Computed values

rev-vdW-DF2 gives HNa$_3$S (R-3c) a formation energy of -0.7 eV per atom.
r2SCAN+rVV10 predicts that O$_6$RbTe$_2$Tl$_3$ (P6$_3$/m) has a formation energy of -1.2 eV per atom.
r²SCAN predicts that CaH$_4$Rb$_2$ (I4/mmm) has a formation energy of -0.4 eV per atom.
r2SCAN+rVV10 gives half-Heusler PdSbSc a formation energy of -1.1 eV per atom.
In the lab, NOP (alloy, I-42d) shows a formation enthalpy of -371.7 kJ/mol, or -1.284 eV/atom (298 K, high-temperature solution calorimetry in sodium molybdate melt). r²SCAN gives NOP (P222$_1$) a formation energy of -1.3 eV per atom.
r²SCAN gives BiO$_2$Rb (C2/c) a formation energy of -1.5 eV per atom.
r2SCAN+rVV10 predicts that CdLi$_4$O$_3$ (I-4m2) has a formation energy of -1.8 eV per atom.
r²SCAN gives Ag$_7$Mg (R-3m) a formation energy of 0.0 eV per atom.
r²SCAN gives ordered ScHf$_{0.5}$Zr$_{0.5}$N$_2$ (P4/mmm) a formation energy of -2.1 eV per atom.
optB86b-vdW predicts that Ge4H4Se (Pm) has a formation energy of 0.1 eV per atom.
r²SCAN gives AuInSiTe$_4$ (I-4) a formation energy of -0.2 eV per atom.
r2SCAN+rVV10 predicts that Cu$_2$Pt$_4$Rh$_3$ (C2/m) has a formation energy of -0.1 eV per atom.
r2SCAN+rVV10 gives PtSSe (P3m1) a formation energy of -0.4 eV per atom.
r²SCAN predicts that Zr5Ge3C (P63/mcm) has a formation energy of -1.0 eV per atom.
PBEsol predicts that BrN$_3$Rb$_2$ (I4/mmm) has a formation energy of -0.7 eV per atom.
r²SCAN gives Al$_2$GaV (P4/nmm) a formation energy of -0.3 eV per atom.